Simulation summary

| Crystal | Symmetry | Method | Result | expt. |
|---|---|---|---|---|
| YRh3Si2 | Imma | r2SCAN+rVV10 | magnetic moment per atom 0.0 μ_B/atom | - |
| AuSc2 | Pnma, No. 62 | GGA-PBEsol | formation energy -0.7 eV atom⁻¹ | - |
| CuC2N3 | Cmcm | r2SCAN+rVV10 | frequency of the lowest-lying optical mode 15 cm-1; top of the phonon spectrum at Γ with the LO–TO correction applied 2397 cm-1; total hyperbolic bandwidth 163 cm-1 | - |
| ZrSc2O5 | P-1, No. 2 | r²SCAN | atomic volume 12 Å³/atom | - |
| BaPd2H4 | I4/mmm | GGA-PBEsol | magnetic moment per atom 0.0 μ_B/atom | - |
| Ta2TlSe4 | Imm2, No. 44 | r²SCAN | magnetic moment per atom 0.0 μ_B/atom | - |
| Ga3Ge3Mo2Te7 | P312 | r2SCAN+rVV10 | magnetic moment per atom 0.0 μ_B/atom | - |
| Nb2Ca2O7 | Cc, No. 9 | r²SCAN | atomic volume 13 Å³/atom | Nb2Ca2O7 (Pna21): volume = 12.73 Å³/atom (293 K, diffraction) |
| Li2RuONCl5 | Pmn21 | r²SCAN | mean refractive index change per unit pressure 43.23 10⁻³ per GPa; largest stress-optical coefficient 15.11 per TPa; maximum M2 (longitudinal acoustic mode) 44.16 10⁻¹⁵ s³/kg; maximum Brillouin figure of merit n⁷p²/(ρv) 989.3 10⁻⁹ m² s/kg | - |
| beta-TeI | - | optB86b-vdW | ρ 5.53 g/cm3; E_compound − E_competing phases -1 meV/atom | density = 5.56 g/cm³ (β, single crystal) |
| CoNi2KO6 | Cmcm, No. 63 | r2SCAN+U | calculated energy gap 1.9 eV | - |
| Pt2CsS3 | R-3m, No. 166 | r2SCAN+rVV10 with independent particles and r2SCAN+rVV10's gap | electronic contribution to the relative permittivity at the independent-particle level 8.33; spread of the absorption onset energy E_onset between polarisations 0.09 eV | - |
| Pt2B | P63/mmc, No. 194 | r2SCAN+rVV10 | ρ 17.55 g/cm3; E_compound − E_competing phases 83 meV/atom; energy of cohesion 6.37 eV atom⁻¹; D(EF) 0.61 per eV per atom | - |
| Ta2MgS4 | Imm2, No. 44 | r²SCAN | ρ 6.66 g/cm3; energy of cohesion 5.54 eV atom⁻¹ | - |
| Ga2Se2S | Imm2 | HSE | atomic volume 25 Å³/atom | - |
| CoNiGd2O6 | R-3, No. 148 | r2SCAN+U | atomic volume 11 Å³/atom | - |